DFT results

Crystal	Symmetry	Case	Theory	Remark	Result	experiment
half-Heusler BiFeNb	-	-	DFT-r2SCAN	-	mean electron mass 0.36 m_e	-
K2TaNbO6	Fm-3m	-	DFT (LDA)	doubtful: it includes the strain energy of another functional's geometry	energy relative to the P4mm structure 0.12 meV/atom	-
HfTi$_2$SrO$_6$	P4/mmm, no. 123	-	DFT (LDA)	doubtful: it includes the strain energy of another functional's geometry	energy of formation -3.16 eV/atom	-
Cd$_4$BeSe$_2$Te$_3$	Cm, no. 8	+1% strain applied along the [001] axis	PET-OMAD-S+D3(BJ) (machine-learned potential)	-	energy relative to the unstrained cell 0.231 meV/atom; uniaxial stress, positive in tension 0.284 GPa	-
NaAsF$_4$	R$\bar{3}$m, no. 166	-	DFT (LDA)	-	elastic Debye temperature 388.1 K	-
Pt$_2$LaSi	R$\bar{3}$m, no. 166	-	DFT-PBEsol	-	density 11.69 g/cm³; mean distance to the nearest neighbour 2.654 Å; lattice constant a 4.182 Å; lattice constant c 15.68 Å; mean distance from the Pt site to its 6 nearest neighbours 2.623 Å	-
face-centered cubic Ti	-	-	SCAN	-	density of states within about 0.2 eV of the Fermi level 1.588 states/eV per atom; mean Fermi velocity 3.484 10⁵ m/s	-
NaSi$_5$	P$\bar{4}$2$_1$m, no. 113	-	DFT-PBEsol	-	volume 17.8 Å³/atom	-
PbCs$_2$GeI$_6$	Fm$\bar{3}$m, no. 225	(001)-plane biaxial strain: +1%	DFT-PBEsol	-	mean electron mass 0.12 m_e	-
MgScSe2I	P2/m	-	DFT-r2SCAN	doubtful	hole mass (harmonic mean over directions) 0.630 m_e	-
CuAu-ordered InGaP2	P-4m2	-	DFT-PBE	without LO-TO splitting	top optical phonon 326 cm-1	InGaP2 (alloy, F-43m): highest zone-centre phonon 372 cm⁻¹ (infrared transmission)
ordered Ba$_{0.5}$Ca$_{0.5}$Al$_{3.5}$Ga$_{0.5}$	P2, no. 3	-	optB88-vdW	-	calculated band gap 0.00 eV	-
TiZrHfSiO$_8$	P2, no. 3	(100)-plane biaxial strain: -1%	DFT (LDA)	-	energy relative to the unstrained cell 1.599 meV/atom; mean in-plane stress, positive in tension -2.226 GPa	-
MoAl	Cmmm	+4.5% uniaxial strain along [100]	DFT-r2SCAN	without LO-TO splitting	top optical phonon 359 cm-1	-
Mo$_2$Ta	Fmmm, no. 69	-	revTPSS	-	calculated band gap 0.00 eV	-
Mn2Cu3Ni3	P4mm	-	PET-OMat-S (machine-learned potential)	-	lowest optical phonon at the zone centre (negative if imaginary) 138.5 cm⁻¹	-